Simulation summary

Cs₂AgAuCl₂Br₄(100) slab in #139, film thickness 7.5 Å; PBEsol; ionization potential 6.25 eV
HgS(100) slab in #59, film thickness 8.4 Å; r2SCAN; ionization potential 6.00 eV [experiment: HgS (phase not stated): ionisation energy = 5.9 eV (photoelectric threshold)]
Zn3Se2Te in I-4m2, (100) surface, 6.1 Å film; r²SCAN+SOC; ionization potential 5.54 eV
LaAlWO₆(112̄0) slab in #149, film thickness 5.1 Å; HSE06; ionization potential 8.41 eV
CaSnTeO₆(112̄0) slab in #149, film thickness 10.6 Å; HSE06; ionization potential 8.03 eV
PbSnSTe in Cm, (010) surface, 6.4 Å film; r2SCAN; ionization potential 4.68 eV
HfZr₃S₈ in #166, nanosheet, layer count 3; HSE12; ionization potential 7.25 eV
SnSe in I4/m, (100) surface, 11.4 Å film; r2SCAN; ionization potential 5.25 eV [experiment: SnSe (orthorhombic (GeS-type, Pnma)): ionisation energy = 4.92 eV ((100) face, XPS secondary cut-off)]
InGa4P5 in R3m, (11-20) surface, 5.9 Å film; r2SCAN; ionization potential 5.56 eV
Rb₂PdBr₄Cl₂(101) slab in #139, film thickness 17.6 Å; TASK; ionization potential 6.49 eV
In₃GaPSb₃(010) slab in #8, film thickness 4.4 Å; GAM; ionization potential 4.85 eV
CsRbLa₂O₄(112̄0) slab in #187, film thickness 7.4 Å; r²SCAN+D4; ionization potential 2.90 eV